We ran r2SCAN meta-GGA on LiMgInO3 [Imm2, #44] and found that its cell volume per atom is 10.2 Å³ per atom. We ran GGA-PBEsol on Ag6P2Te7S [Pm, #6] and found that its cell volume per atom is 28.3 Å³ per atom. We ran GGA-PBEsol on Ta2WN3 [P-6m2, #187] and found that its cell volume per atom is 10.4 Å³ per atom. We ran MACE-MPA-0 (machine-learned potential) on Yb3GdCu8 [P-4m2, #115] and found that its cell volume per atom is 16.9 Å³ per atom. We ran rev-vdW-DF2 on BiSbSTeSe [Cm, #8] and found that its cell volume per atom is 29.3 Å³ per atom. We ran GGA-PBEsol on BaSr4Zn [P4/mmm] and found that its cell volume per atom is 44.3 Å³ per atom. We ran CHGNet 0.3.0 (machine-learned potential) on NaLi2MoO3F3 [R3] and found that its cell volume per atom is 11.9 Å³ per atom. When CaO4Cl2 [Ccce, #68] is calculated with rVV10, the cell volume per atom is 14.6 Å³ per atom. When it is measured, the volume is 14.84 Å³/atom (293 K, diffraction). When Yb2OS2 [P2_1/c, #14] is calculated with r2SCAN meta-GGA, the cell volume per atom is 18.1 Å³ per atom. When NpRh2Ge2 [I4/mmm, #139] is calculated with GGA-PBEsol, the cell volume per atom is 17.1 Å³ per atom. We ran HSE06 hybrid DFT on In2Ga2AlAs5 [I-4m2, #119] and found that its cell volume per atom is 25.0 Å³ per atom. We ran GGA-PBEsol on LaY2Fe2Ni7 [C2, #5] and found that its cell volume per atom is 14.4 Å³ per atom. When Co3PtCu8Al2 [Pm] is calculated with EAM (force field), the cell volume per atom is 12.4 Å³ per atom. When ZrSc2Pt3Zn3 [Amm2, #38] is calculated with BEEF-vdW, the cell volume per atom is 17.9 Å³ per atom. When ZnGePAs [Cc, #9] is calculated with DFT-LDA, the cell volume per atom is 20.9 Å³ per atom. When Mg2InN [P6_3/mmc, #194] is calculated with PET-OMAD-S (machine-learned potential), the cell volume per atom is 16.6 Å³ per atom.